Calculated properties

Q: What does r2SCAN give for Mn2Ti5N8 (#139)?
A: The shear modulus of elasticity is 172 GPa and the modulus of elasticity is 418 GPa.

Task: estimate the r2SCAN result for Fe3CoCuAl5 (#6).
Answer: shear modulus of elasticity 80 GPa and modulus of elasticity 198 GPa

Q: What does r2SCAN give for Cu6GeWS8 (#216)?
A: The shear modulus of elasticity is 26 GPa and the modulus of elasticity is 70 GPa.

Q: What does r2SCAN+rVV10 give for YInMo3O8 (R-3m)?
A: The shear modulus of elasticity is 39.2 GPa and the modulus of elasticity is 96.7 GPa.

Q: What does r2SCAN give for Cr2Nb3N6 (#193)?
A: The shear modulus of elasticity is 139 GPa and the modulus of elasticity is 349 GPa.

Task: estimate the PBEsol result for K2Cu4Fe2S5 (#139).
Answer: shear modulus of elasticity 33 GPa and modulus of elasticity 83 GPa

Q: What does r2SCAN+rVV10 give for tetradymite-type Sb2Te2Se?
A: The shear modulus of elasticity is 20 GPa and the modulus of elasticity is 49 GPa.

Q: What does PBEsol give for MgBe2N2 (#164)?
A: The shear modulus of elasticity is 173 GPa and the modulus of elasticity is 399 GPa.

Task: estimate the r2SCAN+rVV10 result for pyrite-type manganese disulfide.
Answer: shear modulus of elasticity 41 GPa and modulus of elasticity 102 GPa

Task: estimate the r2SCAN result for Co2RuIr (#119).
Answer: shear modulus of elasticity 109 GPa and modulus of elasticity 282 GPa

Task: estimate the r2SCAN result for rock-salt MnN (Fm-3m).
Answer: shear modulus of elasticity 130 GPa and modulus of elasticity 322 GPa

Task: estimate the r2SCAN+U+rVV10 result for Fe7Si3O10(OH)8 (#1).
Answer: shear modulus of elasticity 30 GPa and modulus of elasticity 80 GPa

Task: estimate the r2SCAN result for LiMn4Ir2Pt5 (#123).
Answer: shear modulus of elasticity 94 GPa and modulus of elasticity 242 GPa

Task: estimate the r2SCAN+U result for Cu3O4 (P21).
Answer: shear modulus of elasticity 53 GPa and modulus of elasticity 136 GPa

Q: What does r2SCAN+U give for LuCuMn2O4 (#164)?
A: The shear modulus of elasticity is 33 GPa and the modulus of elasticity is 91 GPa.

Task: estimate the r2SCAN result for vanadium monoxide (#221).
Answer: shear modulus of elasticity 157 GPa and modulus of elasticity 388 GPa

Task: estimate the r2SCAN+U result for Ti2OsO6 (Pmn21).
Answer: shear modulus of elasticity 108 GPa and modulus of elasticity 283 GPa

Q: What does r2SCAN give for dimolybdenum carbide (#162)?
A: The shear modulus of elasticity is 154.4 GPa and the modulus of elasticity is 398 GPa.
Experiment gives Mo2C (Pbcn) a shear modulus of 139 GPa (ultrasonic pulse-echo). Experiment gives Mo2C (phase not stated) a Young's modulus of 530 GPa.

Q: What does PBEsol give for Li3Co4Ni3Ga8 (Cmmm)?
A: The shear modulus of elasticity is 60 GPa and the modulus of elasticity is 155 GPa.

Task: estimate the r2SCAN result for sodium hexafluoroantimonate(V) (#206).
Answer: shear modulus of elasticity 13 GPa and modulus of elasticity 34 GPa

Task: estimate the r2SCAN result for Mn2SiO5 (#15).
Answer: shear modulus of elasticity 67 GPa and modulus of elasticity 177 GPa

Task: estimate the r2SCAN result for WFe (#221).
Answer: shear modulus of elasticity 100 GPa and modulus of elasticity 264 GPa

Q: What does r2SCAN give for LiCu2NbS4 (I-4)?
A: The shear modulus of elasticity is 14 GPa and the modulus of elasticity is 36 GPa.

Q: What does r2SCAN give for CoPdGe (#63)?
A: The shear modulus of elasticity is 52 GPa and the modulus of elasticity is 140 GPa.

Q: What does r2SCAN+U give for LiMg2CoMn2O8 (#96)?
A: The shear modulus of elasticity is 70 GPa and the modulus of elasticity is 184 GPa.

Task: estimate the r2SCAN result for YMn2CmO3Se2 (#21).
Answer: shear modulus of elasticity 33 GPa and modulus of elasticity 88 GPa

Q: What does r2SCAN give for V7Mn8Ge (#221)?
A: The shear modulus of elasticity is 79 GPa and the modulus of elasticity is 185 GPa.

Task: estimate the r2SCAN+rVV10 result for Fr4RaSr2CaBi4 (Pmn21).
Answer: shear modulus of elasticity 10 GPa and modulus of elasticity 25 GPa

Task: estimate the r2SCAN result for rubidium tetrafluoroborate (#62).
Answer: shear modulus of elasticity 7 GPa and modulus of elasticity 19 GPa

Task: estimate the r2SCAN result for Cr3Ni2C (P4132).
Answer: shear modulus of elasticity 99 GPa and modulus of elasticity 245 GPa

Q: What does r2SCAN give for Na3In2 (#199)?
A: The shear modulus of elasticity is 3 GPa and the modulus of elasticity is 8 GPa.

Task: estimate the r2SCAN+rVV10 result for Ni4Pd (#166).
Answer: shear modulus of elasticity 96 GPa and modulus of elasticity 251 GPa